{"compound": "NaLiSrSiO4", "space_group": "I-4", "method": "r2SCAN+D4", "min. optical phonon freq. at Γ (imag. as negative) [1/cm]": 160.9, "average high-frequency dielectric constant": 2.817, "directionally averaged long-wavelength refractive index": 1.679, "birefringence (ne − no)": 0.026}
{"compound": "L10 NiPd", "space_group": "P4/mmm", "method": "EAM (force field)", "min. optical phonon freq. at Γ (imag. as negative) [1/cm]": 167.2}
{"compound": "Rb2HgF5", "space_group": "P4/mmm", "method": "r2SCAN meta-GGA", "min. optical phonon freq. at Γ (imag. as negative) [1/cm]": 36.78}
{"compound": "rutile germania", "system": "[001]–[100] shear strain: +1.8%", "method": "SOGGA", "min. optical phonon freq. at Γ (imag. as negative) [1/cm]": 149.1, "average high-frequency dielectric constant": 4.385, "directionally averaged long-wavelength refractive index": 2.094, "experiment": "unstrained GeO2 (P42/mnm): electronic permittivity = 4.4 (along c); unstrained GeO2 (crystalline, 6-coordinated Ge, P42/mnm): refractive index = 2.016 (at 589 nm, mean over crystal directions if anisotropic)"}